With LDA, we obtain for SeTa₂ (#129) a D(E) averaged from about 0.2 eV below to about 0.2 eV above EF of 0.654 states/eV per atom. Calculations on AlGa3Se6 (Cm) with HSE06 yield a mh* (harmonic average over directions) of 0.510 m_e and a Ga₂Se₃–Al₂Se₃ mixing energy (I41md endmembers as reference) of 0.792 meV/atom. With LDA, we obtain for Al₆Sn₅ (#167) (remark: doubtful: the gap is so narrow that the bands may be inverted) an average electron effective mass of 0.19 m_e. With TASK, we obtain for MgO₂Zn (#65) (at 3 GPa) a calculated minimum vertical band gap of 3.850 eV. In the lab, MgO2Zn (alloy, P63mc) shows a band gap of 4.5 eV (film). With PET-OMat-S (machine-learned potential), we obtain for Ca₆HfS₈ (#225) a bulk modulus K of 52 GPa. With PET-MAD-S 1.6 (machine-learned potential), we obtain for NbTiSb (P4/nmm) (remark: without LO-TO splitting) a top zone-centre optical mode of 325 cm⁻¹. Calculations on Ru₃Ta (#194) with HSEsol+SOC yield a volume per atom of 14.1 Å^3/atom. Calculations on CdHg₄Mg₂Te₇ (#160) with r²SCAN (remark: without LO-TO splitting) yield a top zone-centre optical mode of 267 cm⁻¹.